Ga10Ge2O19 (Cmc21) by r2SCAN meta-GGA => ΔHf -1.98 eV atom⁻¹
thallium copper selenide TlCu4Se3 (P4/mmm) by r²SCAN+rVV10 => ΔHf -0.23 eV atom⁻¹
famatinite (Cu3SbS4) by r²SCAN0 => ΔHf -0.40 eV atom⁻¹ [expt.: formation enthalpy -248 kJ/mol (powder, 298 K, EMF)]
gallium aluminum antimonide Ga2AlSb3 (I-4m2) by r2SCAN meta-GGA => ΔHf -0.24 eV atom⁻¹
scheelite-type SrCrO4 by r2SCAN meta-GGA => ΔHf -2.55 eV atom⁻¹ [expt.: SrCrO4 (monoclinic, P21/c): formation enthalpy -1435 kJ/mol]
LaAu3Zn2 (Cmcm) by r2SCAN meta-GGA => ΔHf -0.59 eV atom⁻¹
copper mercury cadmium selenide CuHg24Cd7Se32 (Cm) by r²SCAN+rVV10 => ΔHf -0.32 eV atom⁻¹
Hf4TiN4 (I4/m) by r²SCAN+rVV10 => ΔHf -1.79 eV atom⁻¹
sodium thallium selenide NaTl3Se4 (P4/mcc) by r2SCAN meta-GGA => ΔHf -0.52 eV atom⁻¹
Y8Sc18VN27 (C2/m) by r²SCANh => ΔHf -2.04 eV atom⁻¹
dysprosium nickel silicide DyNiSi2 (Cmcm) by r2SCAN meta-GGA => ΔHf -0.88 eV atom⁻¹
Ga4As2O9 (Pbam) by r2SCAN meta-GGA => ΔHf -1.80 eV atom⁻¹